DFT results

MgTiPdIn (space group #99) was studied in HSE, where its volume equals 18.2 Å³/atom.

Within r²SCAN, MnAlSi (space group #107) is found to have a lowest optical phonon at the zone centre (negative if imaginary) of 313.9 cm⁻¹.

Within GGA-PBEsol, Tl2PtIBr5 (space group I4mm) is found to have a lowest optical phonon at the zone centre (negative if imaginary) of -25.39 cm⁻¹.

Within r²SCAN, Y3Ir2Zn (space group #123) (at the lattice parameters of Y3Ir2Au) (remark: doubtful) is found to have an electron-phonon coupling constant λ of 0.278.

CaHfGeO5 (space group C2/c) was studied in GGA-PBEsol, where its calculated smallest direct gap equals 3.728 eV.

Within HSE, tetragonal PbTiO3 (space group #99) ((110)-plane biaxial strain: +2%) is found to have a calculated smallest direct gap of 4.039 eV.

In the lab, GaP (F-43m) shows a volume of 20.24 Å³/atom (diffraction). Within r²SCAN, NaCl-type GaP is found to have a volume of 16.7 Å³/atom.

Within MACE-MPA-0 (machine-learned potential), Ir2In2B (space group #71) (at p = 1.5 GPa) (remark: without LO-TO splitting) is found to have a highest zone-center phonon of 530 cm-1.

LuScCu2O2Se2 (space group #99) was studied in PBEsol+U+D3(BJ)-ATM, where its elastic constant C33 equals 142.7 GPa, its elastic constant C44 equals 29.29 GPa, its Poisson's ratio (Hill average) equals 0.315, its longitudinal speed of sound in a polycrystal equals 4.635 km/s, its transverse speed of sound in a polycrystal equals 2.411 km/s and its elastic Debye temperature equals 329.5 K.

Within r²SCAN, CuAsS (space group P-3m1) (-1.6% biaxial strain in the (10-10) plane) is found to have a lowest optical phonon at the zone centre (negative if imaginary) of 54.39 cm⁻¹.

CdZn2SeTe2 (space group #119) was studied in Stillinger-Weber (force field), where its shear modulus (Hill average) equals 23.84 GPa, its Young's modulus (Hill average) equals 62.62 GPa, its elastic constant C11 equals 81.69 GPa, its elastic constant C12 equals 36.18 GPa, its elastic constant C13 equals 45.97 GPa and its elastic constant C33 equals 84.58 GPa.

cubic TiAl3 was studied in r2SCAN-L, where its density of states within about 0.2 eV of the Fermi level equals 0.578 states/eV per atom and its mean Fermi velocity equals 5.162 10⁵ m/s.

CsIn5Bi2 (space group #156) was studied in r²SCAN (remark: without LO-TO splitting), where its highest zone-center phonon equals 168 cm-1.

YBS3 (space group #12) was studied in r2SCAN+D3(BJ)-ATM+SOC, where its volume equals 18.0 Å³/atom.

YCuOSe (space group #129) (at p = 7.5 GPa) was studied in r2SCAN+rVV10, where its volume equals 15.0 Å³/atom.

Within CHGNet 0.3.0 (machine-learned potential), VPbO2 (space group R-3m) (remark: without LO-TO splitting) is found to have a highest zone-center phonon of 486 cm-1.

Within PBEsol+DMFT, Ta2TiGeSi5 (space group C2) is found to have a largest lasting moment of a d shell in the paramagnet of 0.063 μB, a largest instantaneous moment of a d shell of 1.629 μB and a mass enhancement of the quasiparticles of 1.035.

MgZr (space group P-3m1) was studied in LAK, where its density of states within about 0.2 eV of the Fermi level equals 0.597 states/eV per atom.

MgCdZnS3 (space group #8) was studied in LDA, where its volume equals 21.4 Å³/atom.

HgZn2CdSSe3 (space group Cm) was studied in GGA-PBEsol, where its hole mass (harmonic mean over directions) equals 0.110 m_e, its shear modulus (Hill average) equals 21.36 GPa, its Young's modulus (Hill average) equals 57.30 GPa, its highest zone-centre vibration of the computed cell equals 270.3 cm⁻¹, its energy of mixing from HgZn3SSe3 and HgCd3SSe3 in the Cm structure equals 6.527 meV/atom and its Poisson's ratio (Hill average) equals 0.341.

Within HSE, KLaSe2 (space group #166) (at the lattice parameters of KSmSe2) is found to have a calculated band gap of 2.86 eV.

Ba2AgGa (space group R3m) was studied in SevenNet-l3i5 (machine-learned potential), where its elastic constant C11 equals 34.14 GPa, its elastic constant C12 equals 26.64 GPa, its elastic constant C13 equals 1.24 GPa, its elastic constant C33 equals 0.63 GPa and its elastic constant C44 equals -0.03 GPa.

Within r2SCAN+rVV10, Y2O2IBr (space group #12) is found to have an electron effective mass of 1.08 m_e.

Within r²SCAN, ordered LaSe1.5S0.5 (space group #44) is found to have a static dielectric constant of 15.4.